At the BEEF-vdW level, BaLaAu$_2$Sn$_2$ (space group C2/m) shows a volume of 29.7 Å³ per atom. At the DFT-r2SCAN level, V$_4$W (space group R$\bar{3}$m) shows a resistivity from phonons at 300 K (in the basal plane) of 21.08 μΩ cm, a resistivity from phonons at 300 K (along c) of 24.23 μΩ cm, an electron-phonon coupling constant λ of 0.921 and an electrons' mean free path at 300 K of 2.555 nm. According to PET-OMat-S (machine-learned potential), InScCu$_2$O$_2$Te$_2$ (space group P4mm) (at p = 10 GPa) (remark: without LO-TO splitting) has a highest zone-center phonon frequency of 541 cm⁻¹. At the mBEEF level, Y2C electride (space group R-3m) shows a volume of 23.2 Å³ per atom. When it is measured, the volume is 22.71 Å³/atom (diffraction). At the DFT-HSE06 level, RbNaZnO2 (space group C2/m) shows a computed band gap of 3.15 eV. According to DFT-PBEsol, ZnCd$_3$SSe$_2$Te (space group Cm) has a longitudinal speed of sound in a polycrystal of 3.720 km/s, a transverse speed of sound in a polycrystal of 1.785 km/s and an elastic Debye temperature of 199.2 K. At the DFT (LDA) level, TiS (space group I4$_1$md) shows a lowest optical phonon at the zone centre (negative if imaginary) of 220.9 cm⁻¹. According to PET-OMat-S (machine-learned potential), BaSe$_3$ (space group C2/m) has a bulk modulus of 36 GPa. According to DFT-r2SCAN, NaBi$_2$TaO$_6$ (space group R3) (+3% (10$\bar{1}$0) biaxial strain) has a volume of 14.8 Å³ per atom. According to DFT-r2SCAN, Sn$_4$Zn$_2$S$_3$Se$_3$ (space group P3m1) has a density of 4.184 g/cm³, a mean distance to the nearest neighbour of 2.558 Å, a lattice constant a of 3.881 Å, a lattice constant c of 28.56 Å and a mean distance from the Sn site to its 4 nearest neighbours of 2.986 Å. According to MACE-MPA-0 (machine-learned potential), Cu$_3$NCl$_2$I (space group Pm) has a shear modulus (Hill average) of 6.92 GPa, a Young's modulus (Hill average) of 18.61 GPa, a Poisson's ratio (Hill average) of 0.345, a longitudinal speed of sound in a polycrystal of 2.575 km/s, a transverse speed of sound in a polycrystal of 1.254 km/s and an elastic Debye temperature of 150.4 K. According to DFT-HSE06, wurtzite BSb has a computed band gap of 1.35 eV. According to DFT-PBEsol, alpha-BiFeO$_3$ (-1.5% [0001] uniaxial strain) has a largest spin moment on one atom of 3.507 μB, an energy relative to the unstrained cell of 1.057 meV/atom and a uniaxial stress, positive in tension of -1.868 GPa. When unstrained BiFeO3 (R3c) is measured, the ordered moment is 3.8 μB (for Fe, approximate). At the DFT (LDA) level, Ag$_2$HgGeS$_2$Te$_2$ (space group C2) (-1.5% [010] uniaxial strain) shows an energy relative to the unstrained cell of 0.445 meV/atom and a uniaxial stress, positive in tension of -0.361 GPa. At the DD-r2SCANH level, Ca3Ga2O6 (space group I4/mmm) (at 6 GPa) shows a computed smallest direct gap of 5.696 eV. At the DFT-HSE06 level, BaYNi$_2$Si$_2$ (space group P4mm) (remark: doubtful: it relaxed to a cell whose proportions differ from the given one's by over 8%) shows a formation energy of -0.57 eV per atom.